Calculated properties

formula; symmetry; system; method; remark; result; experimental value
Fe₅Ge; No. 164; -0.5% isotropic strain within the (112̄0) plane; PBEsol; -; magnetic moment 1.64 μB per atom; -
RuZn7; Fm-3m; -2% uniaxial strain along [001]; r2SCAN; doubtful; energy relative to the unstrained cell 1.982 meV/atom; -
Al₃As₂In₄P₅; No. 160; at 6 gigapascals; r2SCAN; -; calculated smallest direct gap 1.791 eV; -
ZnSe; P63/mmc; -; r2SCAN; -; "density 6.321 g/cm³; mean distance to the nearest neighbour 2.667 Å; lattice constant a 3.780 Å; lattice constant c 6.128 Å; shortest distance from Zn to another atom 2.667 Å"; ZnSe (F-43m): density 5.27 g/cm³ (300 K)
Br₃Ga₂P₃Si₂; -; 2D sheet; GW (G0W0 from r2SCAN); -; calculated band gap 3.68 eV; -
SSb; No. 164; -1% isotropic strain within the (0001) plane; r2SCAN+D3(BJ); -; "lattice constant a 3.913 Å; lattice constant c 23.09 Å; density 5.004 g/cm³; mean distance to the nearest neighbour 2.725 Å; shortest distance from S to its first shell of neighbours 2.659 Å; longest distance from S to its first shell of neighbours 2.889 Å"; -
CaPb2S3; I4/mmm; -; TASK; -; hole mass (harmonic mean over directions) 0.240 m_e; -
Pb2Zn2S3Te; Amm2; on the lattice of Pb2Cd2S3Te; AM05; -; electron effective mass 0.59 electron masses; -
Al₄CoIr₂; No. 12; -; SevenNet-l3i5 (machine-learned potential); -; lowest optical phonon at the zone centre (negative if imaginary) 37.46 cm⁻¹; -
SSe₆Sn₄Te; No. 156; +3% [112̄0] uniaxial strain; HISS; -; calculated band gap 0.00 eV; -
HfO₈Sn₃; No. 65; -; PBEsol; -; "lattice constant a 6.759 Å; lattice constant b 6.779 Å; lattice constant c 6.428 Å; density 7.472 g/cm³; mean distance to the nearest neighbour 2.068 Å; shortest distance from Hf to its first shell of neighbours 2.072 Å"; -
As₄C₅; No. 161; -; r2SCAN+D3(BJ); -; "density 2.944 g/cm³; mean distance to the nearest neighbour 1.565 Å; lattice constant a 10.08 Å; lattice constant c 13.84 Å; mean distance from the As site to its first shell of neighbours 1.667 Å"; -
NaAg2GaCl6; R3; on the lattice of NaAg2InCl6; PBEsol; -; "mean distance to the nearest neighbour 2.489 Å; mean distance from the Ga site to its 6 nearest neighbours 2.404 Å"; -
Ge₃PdRu₅; No. 38; -; PBEsol; -; density of states within about 0.2 eV of the Fermi level 0.942 states/eV per atom; -
Ga₆NP₅; No. 156; -0.5% isotropic strain within the (0001) plane; SCAN+rVV10; -; "energy relative to the unstrained cell 0.441 meV/atom; mean in-plane stress, positive in tension -1.121 GPa"; -
MnPt₂Ta; No. 139; -; BEEF-vdW; -; volume 15.5 Å³ per atom; -
N₂O₈SrTi; No. 15; -3.6% equibiaxial strain in (100), other strain components zero; HSE06; -; calculated band gap 3.85 eV; -
ilmenite-type ZnSnO3; R-3; -1% uniaxial strain along [0001]; rigid-ion Morse (force field); -; volume 11.2 Å³ per atom; -
alpha-titanium; -; -; PBEsol; -; elastic Debye temperature 400.9 K; Debye temperature 415 K (α, A3)
CsRb3Mg2Sn2; Pm; -; PET-OMAD-S (machine-learned potential); -; "shear modulus (Hill average) 7.00 GPa; Young's modulus (Hill average) 17.64 GPa; Poisson's ratio (Hill average) 0.259; longitudinal speed of sound in a polycrystal 2.556 km/s; transverse speed of sound in a polycrystal 1.457 km/s; elastic Debye temperature 138.2 K"; -
CoS₆Ti₃; No. 148; -; vdW-DF3-opt1; -; density of states within about 0.2 eV of the Fermi level 0.516 states/eV per atom; -
F₃Ga₂; No. 12; at 16 gigapascals; LDA; -; hole mass (harmonic mean over directions) 1.214 m_e; -
A15 AuZr₃; -; -2% isotropic strain within the (110) plane; PET-OMat-S (machine-learned potential); -; volume 20.7 Å³ per atom; unstrained AuZr3 (Pm-3n): volume 20.64 Å³/atom (diffraction)
BaHSb; No. 1; +3% isotropic strain within the (010) plane; AM05; -; calculated band gap 0.25 eV; -